We ran MACE-MPA-0+D3(BJ) (machine-learned potential) on SnTiS2Se2 in #156 (biaxial ε∥ = -1%, (0001) plane) and found that its mean atomic volume is 22 Å³/atom.
When Lu2Zn17 in R-3m is calculated with GGA-PBE, the calculated density is 8.034 g/cc, the average nearest-neighbor distance is 2.619 Å, the length of lattice vector a is 8.932 Å, the c is 13.12 Å and the mean bond length between the Lu site and its 19 nearest neighbours is 3.261 Å. As measured, it has a = 8.922, c = 13.102 Å (diffraction structure determination).
We ran r²SCAN on SiGe in P63mc (-4.5% biaxial strain in the (0001) plane) and found that its mean atomic volume is 20 Å³/atom.
When CdZnSSe in P3m1 is calculated with DFT-LDA, the computed smallest direct gap is 1.108 eV. Experiment gives Cd0.5Zn0.5S0.5Se0.5 (wurtzite, P63mc) a band gap of 2.43 eV (film, 300 K, optical transmission).
When Ga2PCl in #31 is calculated with DFT-LDA, the computed smallest direct gap is 0.573 eV.
When Al4NiRhIr2 in #99 (biaxial ε∥ = +1.5%, (001) plane) is calculated with GGA-PBEsol, the DOS within ~0.2 eV of EF is 0.350 states/eV per atom.
When beta-Ti3Au in Pm-3n is calculated with r²SCAN, the DOS within ~0.2 eV of EF is 0.897 states/eV per atom.
When perovskite RbMnF3 in Pm-3m is calculated with GGA-PBEsol (remark: doubtful), the direction-averaged hole mass mh (harmonic mean) is 2.861 m_0.
When Pb2SO5 in C2/m is calculated with GGA-PBE, the direction-averaged hole mass mh (harmonic mean) is 2.064 m_0.
When W3NbSi8 in #71 is calculated with BLYP (remark: doubtful: the average over energy may be far from the value at the Fermi level itself, and can even change the other way), the DOS within ~0.4 eV of EF is 0.235 states/eV per atom.
We ran PBE+D3 on BiSb3S6 in #160 and found that its mean atomic volume is 25 Å³/atom.
We ran r²SCAN on boron subphosphide in #166 (external pressure of 3 GPa) and found that its mean atomic volume is 9 Å³/atom.
When Au5Cu3 in #139 (uniaxial [110] strain of -1.6%) is calculated with GGA-PBEsol, the computed bandgap is 0.0 eV.
We ran GGA-PBEsol on triiron tetraoxide in #227 (biaxial ε∥ = +0.8%, (110) plane) (remark: not the ground state) and found that its calculated density is 5.840 g/cc, its average nearest-neighbor distance is 1.915 Å, its d_min(O–first shell) is 1.908 Å, its first-shell O bond distance (max.) is 1.935 Å and its out-of-plane strain ε⊥ for the (110) orientation is -1.108 %. Experiment gives unstrained Fe3O4 (Fd-3m) a density of 5.2 g/cm³ (293 K).
When an ultrathin sheet of boron antimonide is calculated with GGA-PBE, the electron affinity χ is 4.2 eV.
When Ge2SiN4 in #122 (biaxial ε∥ = -1.5%, (100) plane) is calculated with LAK, the computed smallest direct gap is 3.780 eV.
When an ultrathin sheet of tungsten(IV) sulfide is calculated with GGA-PBE, the electron affinity χ is 3.9 eV.
When Zr2PbCaO6 in #25 is calculated with GGA-PBE, the length of lattice vector a is 4.096 Å, the lattice parameter b is 8.231 Å, the c is 4.378 Å, the calculated density is 5.915 g/cc and the average nearest-neighbor distance is 2.119 Å.
We ran PET-OMat-S (machine-learned potential) on GeSi3O8 in #71 and found that its mean atomic volume is 8 Å³/atom.
We ran DFT-LDA on CdGeO2 in #129 (at the lattice parameters of CdSnO2) (remark: doubtful) and found that its direction-averaged hole mass mh (harmonic mean) is 1.148 m_0.
We ran GFN1-xTB (tight binding) on h-boron nitride (external pressure of 1 GPa) and found that its mean atomic volume is 9 Å³/atom. In experiments on BN (P63/mmc) at ambient pressure, the volume is 9.04 Å³/atom (diffraction).
We ran GGA-PBE on MoWN2 in #25 and found that its DOS within ~0.2 eV of EF is 0.533 states/eV per atom and its mean carrier speed at the Fermi energy is 5.347 10⁵ m/s.
We ran SevenNet-0 (machine-learned potential) on PtNi3GeSi3 in Pm (+0.8% biaxial strain in the (001) plane) and found that its total energy per atom referenced to zero strain is 0.797 meV atom⁻¹ and its mean in-plane stress (negative in compression) is 1.176 GPa.
When GeSi7 in #121 (biaxial ε∥ = -0.5%, (001) plane) is calculated with SevenNet-0 (machine-learned potential), the mean atomic volume is 21 Å³/atom.